Computed values

HSE06 run on LiBaAlBi2 [I-4m2, No. 119] (remark: doubtful: it includes the strain energy of another functional's geometry) finished: formation energy = -0.7 eV atom⁻¹
r2SCAN+rVV10 run on Fr2MnCdBrCl5 [Cm, No. 8] finished: formation energy = -1.9 eV atom⁻¹
SevenNet-l3i5 (machine-learned potential) run on Hf2Zr4Ni5Ru [I4mm, No. 107] finished: formation energy = -0.4 eV atom⁻¹
r²SCAN run on AlGa3Sb2Bi2 [Fmm2] finished: formation energy = -0.1 eV atom⁻¹
PET-MAD-S 1.6+D3(BJ) (machine-learned potential) run on TeBiI [P3m1, No. 156] finished: formation energy = -0.6 eV atom⁻¹ [observed: formation enthalpy = -82.58 kJ/mol (298 K, EMF data of Aliev and Babanly 2008)]
PBEsol run on Mg5Hg3S8 [P3m1, No. 156] finished: formation energy = -1.0 eV atom⁻¹
PBEsol run on La2Ni2AlSi [P4mm, No. 99] finished: formation energy = -0.6 eV atom⁻¹
HSE06 run on LaAuSeTe [R-3m, No. 166] finished: formation energy = -1.3 eV atom⁻¹
r²SCAN run on Sr6SeSTe4 [C2/m, No. 12] finished: formation energy = -2.1 eV atom⁻¹
r²SCAN run on ditungsten boride [I4/mcm, No. 140] finished: formation energy = -0.3 eV atom⁻¹ [observed: formation enthalpy = -65.3 kJ/mol (tetragonal C16 CuAl2-type, 298 K)]
LDA run on BaCaNb2B8 [Immm, No. 71] (remark: doubtful: it includes the strain energy of another functional's geometry) finished: formation energy = -0.4 eV atom⁻¹
r2SCAN+D3(BJ) run on Li2HgTe2 [I4/mmm, No. 139] finished: formation energy = -0.6 eV atom⁻¹
r²SCAN run on BeMgZn2S4 [P-42m, No. 111] finished: formation energy = -1.2 eV atom⁻¹
MS0 run on PbZn3Se2Te2 [Cm, No. 8] (remark: doubtful: it includes the strain energy of another functional's geometry) finished: formation energy = -0.4 eV atom⁻¹
r²SCAN run on LiScPb2O6 [R3, No. 146] finished: formation energy = -1.9 eV atom⁻¹
mBEEF run on ScHfSnN [P63mc, No. 186] (remark: doubtful: it includes the strain energy of another functional's geometry) finished: formation energy = -1.2 eV atom⁻¹
r2SCAN+rVV10 run on RbScGeCl6 [P312, No. 149] finished: formation energy = -2.0 eV atom⁻¹
PBEsol run on CaMgSe2 [C2/m] finished: formation energy = -1.5 eV atom⁻¹
SevenNet-0 (machine-learned potential) run on ZrPt2Cu [I4/mmm, No. 139] finished: formation energy = -0.8 eV atom⁻¹
optB86b-vdW run on La5AgS8 [F-43m, No. 216] (remark: doubtful: it includes the strain energy of another functional's geometry) finished: formation energy = -2.0 eV atom⁻¹
PBEsol run on RbClF2 [C2/m] finished: formation energy = -1.7 eV atom⁻¹
MS2 run on Mg4Sb5As3 [P1, No. 1] finished: formation energy = -0.2 eV atom⁻¹
MACE-MPA-0+D3(BJ) (machine-learned potential) run on RbBe4As3 [P4/mmm, No. 123] finished: formation energy = -0.2 eV atom⁻¹
PBEsol run on TaTi3Si4 [Pm] finished: formation energy = -0.8 eV atom⁻¹
MACE-MPA-0 (machine-learned potential) run on Sr2CdO2Br2 [C2/m, No. 12] finished: formation energy = -2.2 eV atom⁻¹
LDA run on Ti2MoCr [Fm-3m, No. 225] (remark: not the ground state; doubtful: it includes the strain energy of another functional's geometry) finished: formation energy = 0.1 eV atom⁻¹
r²SCAN run on D1a WNi4 finished: formation energy = -0.1 eV atom⁻¹
optPBE-vdW run on BeZnPb2P2As2 [P1, No. 1] finished: formation energy = 0.0 eV atom⁻¹
r²SCAN run on In2SnS [I-42d, No. 122] finished: formation energy = -0.3 eV atom⁻¹
r2SCAN+D4 run on Cs3AgO [P63/mmc, No. 194] finished: formation energy = -0.7 eV atom⁻¹
LDA run on BaPdHgGa [R3m] (remark: doubtful: it includes the strain energy of another functional's geometry) finished: formation energy = -0.5 eV atom⁻¹
HSE06 run on TaNb5AsSb5 [Imm2, No. 44] (remark: doubtful: it includes the strain energy of another functional's geometry) finished: formation energy = -0.3 eV atom⁻¹